{"formula": "tetragonal WMoO6", "sg": "P4mm", "xc": "GGA-PBEsol", "remark": "doubtful", "shortest distance from Mo to its first shell of neighbours [Å]": 1.717}
{"formula": "InSe", "case": "sheet, +1.6% uniaxial strain in its plane, at right angles to a shortest lattice vector, other dimensions held", "xc": "HSE06@PBE", "ionization energy [eV]": 6.30}
{"formula": "TiPdTe4", "sg": "P2/m", "case": "on the lattice of TiFeTe4", "xc": "rVV10", "density of states within about 0.4 eV of the Fermi level [states/eV per atom]": 0.628}
{"formula": "10H-ZnS", "sg": "P63mc", "case": "-1.5% uniaxial strain along [11-20], other dimensions held", "xc": "DFT-LDA", "mean electron effective mass [m_e]": 0.16, "measured": "unstrained ZnS (F-43m): electron mass 0.2 m_e (infrared cyclotron resonance in pulsed fields)"}
{"formula": "rhombohedral CaGe2", "sg": "R-3m", "case": "on the lattice of CaSi2", "xc": "PBE+D3(BJ)", "density of states at the Fermi level [states/eV per atom]": 0.152}
{"formula": "Ga4InP3As2", "sg": "Cm", "xc": "GFN1-xTB (tight binding)", "lowest optical phonon at the zone centre (negative if imaginary) [cm⁻¹]": 54.38}
{"formula": "cubic IrAl", "sg": "Pm-3m", "case": "on the lattice of NiAl", "xc": "r²SCAN", "remark": "doubtful", "density of states within about 0.2 eV of the Fermi level [states/eV per atom]": 0.159, "mean Fermi velocity [10⁵ m/s]": 5.968}
{"formula": "trigonal WMoSeTe3", "sg": "P3m1", "xc": "rev-vdW-DF2", "volume [Å³/atom]": 24.1}